Calculations on Cd$_2$SeTe (C2/m, monoclinic) with DFT-LDA yield a volume per atom of 24 Å3/atom.
With HSE06 hybrid DFT, we obtain for Ge$_4$SnS$_3$Te$_2$ (I4mm, tetragonal) a theoretical band gap of 0.0 eV.
Calculations on SnPbBi$_2$O$_6$ (P4/mmm, tetragonal) with DFT-LDA (remark: doubtful: it includes the strain energy of another functional's geometry) yield a formation energy from the elements of -0.9 eV per atom.
With DFT (PBEsol), we obtain for NiSi2 (Fm-3m) a DOS at E$_F$ of 0.291 states/eV per atom and an average Fermi velocity of 6.713 10⁵ m/s.
Calculations on In4Sb3As (P3m1) (on the lattice of Ga4Sb3As) with DFT (PBE) yield an electronic DOS in a window of about ±0.2 eV centered on the Fermi energy of 0.028 states/eV per atom.
Calculations on Mo$_3$WS$_6$Se$_2$ (P$\bar{6}$m2, hexagonal) (+1.5% axial strain in the [11$\bar{2}$0] direction) with PBE+D3(BJ) (remark: doubtful) yield an average electron effective mass of 0.66 m_e.
Calculations on WO$_3$ (P4/nmm, tetragonal) with DFT (PBE) yield a volume per atom of 14 Å3/atom. Experiment gives it a volume of 13.83 Å³/atom (diffraction).
Calculations on SiIn (I$\bar{4}$m2, tetragonal) (under an applied pressure of 1 GPa) with PW91 yield a volume per atom of 22 Å3/atom.
Calculations on rocksalt ScN with r2SCAN meta-GGA yield a Poisson's ratio (Voigt–Reuss–Hill average) of 0.187, a longitudinal acoustic velocity (polycrystalline average) of 10.13 km/s, a speed of sound (shear waves, polycrystal) of 6.285 km/s and a Debye temperature (elastic) of 914.8 K. In experiments on it, the Debye temperature is 721 K.
Calculations on Ni$_3$PdFe$_3$Mn (P4mm, tetragonal) (-0.5% axial strain in the [110] direction) with DFT (PBE) yield an electronic DOS in a window of about ±0.2 eV centered on the Fermi energy of 0.755 states/eV per atom, a spin polarization near the Fermi level of -51.91 %, a largest atomic spin magnetic moment of 3.470 μ_B, a total energy per atom referenced to zero strain of 0.128 meV per atom and a σ (uniaxial, tension positive) of -0.596 GPa.
Calculations on Au$_2$Zr (I4/mmm, tetragonal) with DFT (PBE) yield an electronic DOS in a window of about ±0.2 eV centered on the Fermi energy of 0.544 states/eV per atom and an average Fermi velocity of 2.449 10⁵ m/s.
With DFT-LDA, we obtain for Ti$_4$CN$_3$ (Cmmm, orthorhombic) a formation energy from the elements of -2.1 eV per atom.